Zr5SSe9 (P3m1), -3% biaxial strain in the (0001) plane by HSE06+D3 -> calculated smallest direct gap 1.543 eV, energy relative to the unstrained cell 21.04 meV/atom, mean in-plane stress, positive in tension -4.633 GPa
AuCl3 (P2_1/c), +1% biaxial strain in the (001) plane by rev-vdW-DF2 (remark: doubtful) -> hole mass (harmonic mean over directions) 1.993 m_e
HgTa2O6 (P42/mnm) by HSE06 -> calculated band gap 3.94 eV
TiPdPb (F-43m) by HSE06 -> calculated smallest direct gap 1.525 eV, shear modulus (Hill average) 42.51 GPa, Young's modulus (Hill average) 114.4 GPa, elastic constant C11 166.4 GPa, elastic constant C12 102.3 GPa, elastic constant C44 51.34 GPa
Mg3La4Ge (P4/mmm) by GGA-PBEsol -> formation energy -0.27 eV per atom
MoCrTa2 (P4/mmm) by r²SCAN -> density of states within about 0.2 eV of the Fermi level 0.879 states/eV per atom, mean Fermi velocity 5.315 10⁵ m/s
La4AsSe3 (R-3m) by r²SCAN (remark: doubtful: the k-mesh, or the interpolation on it, may be too coarse) -> density of states within about 0.2 eV of the Fermi level 0.461 states/eV per atom
Ti2GaN (P63/mmc), +1.6% uniaxial strain along [1-100], other dimensions held by r²SCAN -> density of states within about 0.2 eV of the Fermi level 0.416 states/eV per atom, energy relative to the unstrained cell 3.299 meV/atom, uniaxial stress, positive in tension 4.962 GPa
LaCu3As2 (P-3m1) by r²SCAN -> reflectance at 589 nm 48.98 %, refractive index at 589 nm 3.832, extinction coefficient at 589 nm 2.588, refractive index at 193 nm 1.823, extinction coefficient at 193 nm 1.986
AlKSeTe (P222_1) by HSE06 -> energy relative to the I212121 order -4.661 meV/atom
NaCl-type YSe by r2SCAN+SOC -> density of states within about 0.2 eV of the Fermi level 0.489 states/eV per atom, mean Fermi velocity 8.583 10⁵ m/s
C29H23OP (Cc), at 0.5 GPa by r2SCAN+D3(BJ) -> lowest optical phonon at the zone centre (negative if imaginary) 31.90 cm⁻¹
Cd3Be2Se4Te (R3m) by HISS+SOC -> calculated smallest direct gap 0.920 eV, hole mass (harmonic mean over directions) 0.335 m_e
Ca3Ni8In (R3m), at 5 GPa by r²SCAN -> change in volume -3.934 %
HfTiRuCo (P4mm) by LAK -> density of states within about 0.2 eV of the Fermi level 0.698 states/eV per atom, mean Fermi velocity 3.157 10⁵ m/s
InZnLiSe3 (Cm) by GGA-PBEsol -> formation energy -0.77 eV per atom
GeH8 (I-4m2), at 1 GPa by rev-vdW-DF2 (remark: doubtful: two programs disagree under rev-vdW-DF2) -> volume 10.3 Å³ per atom
Al3Cd4CuBa2 (P-4m2) by GGA-PBEsol (remark: without LO-TO splitting) -> highest zone-center phonon frequency 248 cm⁻¹
ordered LiMg0.5Cd0.5As (P-4m2) by MACE-MPA-0+D3(BJ) (machine-learned potential) (remark: without LO-TO splitting) -> highest zone-center phonon frequency 345 cm⁻¹
V5Ru3 (P4/mmm), +2.25% biaxial strain in the (001) plane by HSE06 -> calculated band gap 0.00 eV
NiFe3Zr2 (R-3m) by HSE06 (remark: not the ground state; doubtful) -> formation energy -0.15 eV per atom
GaScGe (Cmcm) by r²SCAN -> volume 18.1 Å³ per atom
CuAlF4 (P-43m), at 6 GPa by GGA-PBEsol (remark: doubtful) -> static dielectric constant 17.8
BiSn4Ga2As (Aem2), +2.4% biaxial strain in the (001) plane by GGA-PBEsol -> density of states within about 0.4 eV of the Fermi level 0.185 states/eV per atom, energy relative to the unstrained cell 6.152 meV/atom, mean in-plane stress, positive in tension 1.280 GPa
Sr3Ta2O3S4 (P63) by SevenNet-0 (machine-learned potential) -> elastic constant C44 22.05 GPa, Poisson's ratio (Hill average) 0.327, longitudinal speed of sound in a polycrystal 3.749 km/s, transverse speed of sound in a polycrystal 1.902 km/s, elastic Debye temperature 229.0 K
Ni6Pt2Fe6PdCo (Cm) by GGA-PBEsol -> mean distance from the Pd site to its 12 nearest neighbours 2.588 Å
C2H2N6O4 (P2_1/c), at 1.5 GPa by SevenNet-0+D3(BJ) (machine-learned potential) -> volume 10.5 Å³ per atom [experiment: C2H2N6O4 (P21/c) at ambient pressure: volume = 11.47 Å³/atom (293 K, diffraction)]
triclinic CaGe2O5, +3% biaxial strain in the (010) plane, other dimensions held by HSE06 -> mean distance to the nearest neighbour 1.859 Å, shortest distance from Ca to its first shell of neighbours 2.324 Å, longest distance from Ca to its first shell of neighbours 3.230 Å
C6Cl6 (P2_1/c) by r2SCAN+D3(BJ) -> volume 18.9 Å³ per atom
Cu2PbGeO4 (I222) by MACE-MPA-0 (machine-learned potential) (remark: without LO-TO splitting) -> highest zone-center phonon frequency 599 cm⁻¹
AuCuSnTe3 (P21/m) by PET-OMAD-S (machine-learned potential) -> shear modulus (Hill average) 17.01 GPa, Young's modulus (Hill average) 45.58 GPa, Poisson's ratio (Hill average) 0.340, longitudinal speed of sound in a polycrystal 2.891 km/s, transverse speed of sound in a polycrystal 1.424 km/s, elastic Debye temperature 162.5 K
Zn4CoMn5 (P4/mmm) by PET-OMat-S (machine-learned potential) (remark: doubtful: it relaxed to a cell whose proportions differ from the given one's by over 8%) -> shear modulus (Hill average) 45.55 GPa, Young's modulus (Hill average) 117.9 GPa, elastic constant C11 145.0 GPa, elastic constant C12 56.63 GPa, elastic constant C13 89.42 GPa, elastic constant C33 100.8 GPa